TiPt3Se8 (space group P-3m1), neutral Se vacancy (site 3 of 4), 36-atom cell
functional: r²SCAN+SOC
mean density of states in a window of roughly ±0.4 eV centred on E_F: 0.291 states/eV per atom

Na2TaBiO6 (space group R3)
functional: DFT-LDA
remark: doubtful: it includes the strain energy of another functional's geometry
E_form: -2.2 eV per atom

Ba2Zr3O8 (space group C2/m), neutral Li interstitial, 26-atom cell, from the pure elements
functional: HSE06 hybrid DFT
remark: doubtful: it includes the strain energy of another functional's geometry
defect formation enthalpy ΔH_f: 1.4 eV

triclinic H₂InPO₅ (space group P-1, no. 2), neutral oxygen vacancy defect (Vac_O) (site 4 of 5), simulation box of 36 atoms
functional: HSE06 hybrid DFT
calculated largest energy gap near the Fermi level: 5.535 eV
calculated electronic gap between occupied and empty levels: 5.535 eV

BaCoSi2 (space group Pmmn)
functional: r2SCAN meta-GGA
mean density of states in a window of roughly ±0.2 eV centred on E_F: 0.514 states/eV per atom

Cd4ZnSeTe4 (space group Cm), (010) surface, 4.5 Å film
functional: r²SCAN+D4
remark: doubtful: it includes the strain energy of another functional's geometry
surface energy σ: 0.3 J/m2

fluorite-type radium difluoride(111) slab, 11.0 Å thin film
functional: mBEEF
remark: doubtful: it includes the strain energy of another functional's geometry
surface energy σ: 0.3 J/m2

orthorhombic PtCa₂O₄ (space group Pbam, no. 55), neutral platinum-on-calcium antisite (Pt_Ca), 28-atom supercell, referenced to the pure elements
functional: r²SCAN+D3(BJ)
defect formation enthalpy ΔH_f: 6.9 eV

Fe3Co (space group P4/nmm), (100) surface, 7.0 Å film
functional: HSE06 hybrid DFT
calculated band gap: 0.0 eV

hexagonal Bi₂In₂Ca (space group P6₃/mmc, no. 194)
functional: r2SCAN meta-GGA
atomic volume: 34 Å³ per atom

tetragonal Fe₄TaHf₃(110) slab (space group P4/mmm, no. 123), 8.7 Å thin film
functional: GGA-PBEsol
surface energy σ: 2.4 J/m2

rhombohedral CuNiSr₂(11-20) slab (space group R3m, no. 160), 6.2 Å thin film
functional: HISS
WF: 2.9 eV

CsAgS3 (space group C2/c), (010) surface, 12.9 Å film
functional: GGA-PBEsol
conduction band minimum below the vacuum level: 3.5 eV

trigonal W₃NbSe₇Te (space group P3m1, no. 156), neutral selenium vacancy defect (Vac_Se) (site 3 of 7), simulation box of 48 atoms
functional: optB88-vdW
mean density of states in a window of roughly ±0.4 eV centred on E_F: 0.300 states/eV per atom

tetragonal Al₄GaN₅(100) slab (space group I-4, no. 82), 3.5 Å thin film
functional: HSE06 hybrid DFT
conduction band minimum below the vacuum level: 4.5 eV

monoclinic GeBiGaTe₄ (space group C2/m, no. 12), two-dimensional crystal, N = 2 layers
functional: r²SCAN+rVV10
IP: 4.9 eV

rutile germanium(IV) oxide (space group P4₂/mnm, no. 136)
functional: GW (G0W0 from r²SCAN)
calculated largest energy gap near the Fermi level: 4.272 eV
calculated electronic gap between occupied and empty levels: 4.272 eV
expt.: band gap 4.68 eV (rutile, 10 K, optical absorption)

tetragonal PtRh₃ (space group P4/mmm, no. 123)
functional: r2SCAN meta-GGA
calculated band gap: 0.0 eV

B19 RhMo(100) slab, 13.1 Å thin film
functional: GGA-PBEsol
mean density of states in a window of roughly ±0.2 eV centred on E_F: 0.817 states/eV per atom

rhombohedral NiPdF₆(11-20) slab (space group R-3, no. 148), 7.4 Å thin film
functional: PBEsol+U
net spin moment: 0.2 Bohr magnetons per atom

triclinic HgCd₆MgTe₈ (space group P1, no. 1), neutral tellurium vacancy defect (Vac_Te) (site 7 of 8), 32-atom supercell, referenced to the pure elements
functional: PET-OMAD-S (machine-learned potential)
defect formation enthalpy ΔH_f: 2.5 eV

monoclinic SnZrS₃Se (space group Cm, no. 8)
functional: rVV10
E_form: -1.0 eV per atom

Sc4STe5 (space group P-1), Se substituting for Te (site 1 of 3), 1 in 15
functional: GGA-PBEsol
substitution energy: -0.7 eV

orthorhombic silver aluminium oxide, aluminum-site arsenic (As_Al), 1 out of 8
functional: r2SCAN meta-GGA
lattice constant a: 5.450 Å
unit-cell parameter b: 7.035 Å
unit-cell edge length c: 5.356 Å
doped-site bond distance d_avg, averaged over the 4 nearest neighbours: 1.864 Å
atomic volume change ΔΩ/Ω_0: 0.290 %

W6Ag (space group R-3), (10-10) surface, 10.3 Å film
functional: vdW-DF-cx
remark: doubtful: it includes the strain energy of another functional's geometry
surface energy σ: 3.2 J/m2

tetragonal Ti₂Ge(001) slab (space group I4/mmm, no. 139), 7.1 Å thin film
functional: r2SCAN meta-GGA
mean density of states in a window of roughly ±0.2 eV centred on E_F: 1.349 states/eV per atom

monoclinic CoSc₂SiGe(001) slab (space group C2/m, no. 12), 8.3 Å thin film
functional: GGA-PBEsol
WF: 3.5 eV

trigonal CdTlSbCl₆ (space group P312, no. 149)
functional: GGA-PBEsol
atomic volume: 31 Å³ per atom

monoclinic Au₅Pd₅Mg₂ (space group C2/m, no. 12), neutral magnesium-on-palladium antisite (Mg_Pd) (next to 6 Au, 2 Mg and 4 Pd), simulation box of 36 atoms
functional: HSE06 hybrid DFT
mean density of states in a window of roughly ±0.4 eV centred on E_F: 0.249 states/eV per atom

orthorhombic VRb₂Cl₃F (space group Immm, no. 71)
functional: HSE06 hybrid DFT
remark: not the ground state
largest single-site spin moment (m_max): 2.437 μB

Ni3Si (space group Pm-3m), Na substituting for Si, 1 in 8
functional: r2SCAN meta-GGA
remark: doubtful
total spin magnetic moment of the cell: 3.861 μB

orthorhombic Ir₆NbTi₅ (space group Immm, no. 71), neutral titanium vacancy defect (Vac_Ti) (next to 8 Ir, 2 Nb and 2 Ti), simulation box of 24 atoms
functional: HSE06 hybrid DFT
mean density of states in a window of roughly ±0.4 eV centred on E_F: 0.438 states/eV per atom